Calculated properties

Si (#221)
functional: PBEsol
density: 2.933 g/cm³
mean distance to the nearest neighbour: 2.515 Å
lattice constant a: 2.515 Å
mean distance from the Si site to its 6 nearest neighbours: 2.515 Å
lab value: Si (phase not stated): density = 2.33 g/cm³ (77 K)

ordered Ca0.5Sr0.5O (#123)
functional: PBEsol
density: 4.309 g/cm³
mean distance to the nearest neighbour: 2.485 Å
lattice constant a: 3.519 Å
lattice constant c: 4.971 Å
mean distance from the Sr site to its 5 nearest neighbours: 2.487 Å

GeSb2S4 (#119)
functional: PBE
density: 4.475 g/cm³
mean distance to the nearest neighbour: 2.720 Å
lattice constant a: 5.501 Å
lattice constant c: 10.90 Å
mean distance from the S site to its first shell of neighbours: 2.742 Å

ordered Mg0.5Zn0.5O (#156), P3m1-type order, 33% pairs of dissimilar atoms
functional: PBEsol
density: 4.256 g/cm³
mean distance to the nearest neighbour: 1.971 Å
lattice constant a: 3.232 Å
lattice constant c: 15.74 Å

KNdTe2 (#166)
functional: PBEsol
density: 5.015 g/cm³
mean distance to the nearest neighbour: 3.234 Å
lattice constant a: 4.565 Å
lattice constant c: 24.13 Å
mean distance from the K site to its 6 nearest neighbours: 3.504 Å
lab value: a = 4.578 Å (single crystal, single-crystal X-ray diffraction)

AlP (R-3m)
functional: r2SCAN
density: 3.203 g/cm³
mean distance to the nearest neighbour: 2.744 Å
lattice constant a: 2.796 Å
lattice constant c: 13.31 Å
mean distance from the P site to its 12 nearest neighbours: 2.770 Å
lab value: AlP (cubic, F-43m): density = 2.4 g/cm³ (300 K)

NbTiRu2O8 (#10)
functional: PBEsol
density: 6.067 g/cm³
mean distance to the nearest neighbour: 1.968 Å
lattice constant a: 4.597 Å
lattice constant b: 3.059 Å
lattice constant c: 9.167 Å
β of the conventional cell: 90.42 °

Cu2InScO4 (P-3m1)
functional: PBEsol
density: 5.597 g/cm³
mean distance to the nearest neighbour: 1.897 Å
lattice constant a: 3.244 Å
lattice constant c: 11.42 Å
mean distance from the Sc site to its 6 nearest neighbours: 2.119 Å

Mn3AlC (#221)
functional: PBEsol
density: 6.368 g/cm³
mean distance to the nearest neighbour: 2.036 Å
lattice constant a: 3.760 Å
mean distance from the Mn site to its 2 nearest neighbours: 1.880 Å
lab value: a = 3.87 Å (cubic, fcc metal sublattice with interstitial C)

B2NP (#187)
functional: rev-vdW-DF2
density: 2.269 g/cm³
mean distance to the nearest neighbour: 1.687 Å
lattice constant a: 2.921 Å
lattice constant c: 6.594 Å
mean distance from the B site to its 3 nearest neighbours: 1.687 Å

ordered Ge0.25Si0.75O2 (#150), P321-type order, 50% pairs of dissimilar atoms
functional: r2SCAN
density: 2.441 g/cm³
mean distance to the nearest neighbour: 1.618 Å
lattice constant a: 5.064 Å
lattice constant c: 17.45 Å

SnCO4 (#150)
functional: r2SCAN
density: 3.710 g/cm³
mean distance to the nearest neighbour: 1.611 Å
lattice constant a: 4.648 Å
lattice constant c: 9.314 Å
mean distance from the C site to its 4 nearest neighbours: 1.448 Å

Sb2Sc2Se3Te3 (Pm)
functional: PBE+D3(BJ)
density: 6.242 g/cm³
mean distance to the nearest neighbour: 2.842 Å
lattice constant a: 11.35 Å
lattice constant b: 3.921 Å
lattice constant c: 11.39 Å
β of the conventional cell: 90.51 °

IrCo2NiCu4 (#123)
functional: PBEsol
density: 11.36 g/cm³
mean distance to the nearest neighbour: 2.438 Å
lattice constant a: 2.863 Å
lattice constant c: 11.11 Å
mean distance from the Cu site to its 14 nearest neighbours: 2.618 Å

cubic LaAlO3 (#221), uniaxial strain ε = -1% along [110]
functional: PBE
density: 6.446 g/cm³
mean distance to the nearest neighbour: 2.055 Å
shortest distance from La to its first shell of neighbours: 2.669 Å
longest distance from La to its first shell of neighbours: 2.698 Å
mean transverse strain: 0.221 %
lab value: unstrained LaAlO3 (rhombohedral perovskite, R-3c): density = 6.51 g/cm³

Hf2ZrNiSi4 (Pm)
functional: PBE
density: 7.725 g/cm³
mean distance to the nearest neighbour: 2.485 Å
lattice constant a: 5.118 Å
lattice constant b: 3.750 Å
lattice constant c: 7.035 Å
β of the conventional cell: 99.73 °